Calculated properties

## Cd2SeS [P3m1], 3 + 3 superlattice
DFT-HSE06 results
theoretical band gap: 1.65 eV

## orthorhombic ordered Zr0.5Ti0.5TaCo [No. 65], superlattice, 1/1 stacking
MGGAC results
theoretical band gap: 0.00 eV

## CsTlPdSe2 [Imm2]
DFT-HSE06 results
theoretical band gap: 1.30 eV

## CoPdPt6Si4 [Pm]
MS-PBEl results
theoretical band gap: 0.00 eV

## orthorhombic MoPtSi [No. 62]
DFT-HSE06 results
theoretical band gap: 0.00 eV

## ZrTiSi [Pma2], 2 + 2 superlattice
DFT-HSE06 results
theoretical band gap: 0.00 eV

## ScAlTe3 [Pmm2], 2 + 2 superlattice
DFT-PBEsol results
theoretical band gap: 0.94 eV

## ordered In0.5Ga0.5Se, 2D sheet, bilayer, 180° twist, Se above a hollow site
HSE06+D3(BJ) results
theoretical band gap: 1.88 eV

## Au2InSn [P-6m2], 1 + 1 superlattice
DFT-PBEsol results
theoretical band gap: 0.00 eV

## cubic AuNi4Sc [No. 216]
LDA (VWN) results
theoretical band gap: 0.00 eV

## tetragonal AgCs3CuI [No. 123], superlattice, 1/1 stacking
DFT-HSE06 results
remark: doubtful: the gap is so narrow that the bands may be crossed or inverted
theoretical band gap: 0.07 eV

## SeTe2, 2D sheet, two monolayers stacked with a 180° twist, tellurium above selenium
HSE06+D3 results
theoretical band gap: 0.58 eV

## ZrO2 [P42/nmc]
PBEsol+SOC results
theoretical band gap: 3.97 eV
experimental value: band gap = 5.8 eV (tetragonal)

## chalcopyrite As2GeZn
GW (G0W0 from HSE06) results
theoretical band gap: 1.25 eV
experimental value: band gap = 1.15 eV

## cubic AlCoNbRu [No. 216]
DFT-HSE06 results
theoretical band gap: 0.00 eV

## orthorhombic FeNbTa [No. 69]
HISS+SOC results
theoretical band gap: 0.00 eV

## SnSi3 [I-42d]
DFT-HSE06 results
theoretical band gap: 1.05 eV

## hexagonal LaCmBr3Cl3 [No. 174], superlattice, 1/1 stacking
DFT-r2SCAN results
theoretical band gap: 3.81 eV

## cubic Co2Ta [No. 227]
DFT-PBEsol results
theoretical band gap: 0.00 eV

## ZrGeO4 [I41/amd]
r2SCAN0 results
theoretical band gap: 7.55 eV

## orthorhombic AlCa2Pt2 [No. 71]
r2SCAN-L results
theoretical band gap: 0.00 eV

## Hf2GaB [R3m]
DFT (LDA) results
theoretical band gap: 0.00 eV

## orthorhombic AgAl4CoNiPt [No. 47], superlattice, 1/1 stacking
rVV10 results
theoretical band gap: 0.00 eV

## zinc-blende Si0.5Ge0.5
DFT-r2SCAN results
theoretical band gap: 0.77 eV
experimental value: Si0.5Ge0.5 (alloy, amorphous): optical gap = 1.43 eV (film, hydrogenated a-Si,Ge:H, about 50 at.% Ge, magnetron sputtered, Tauc plot)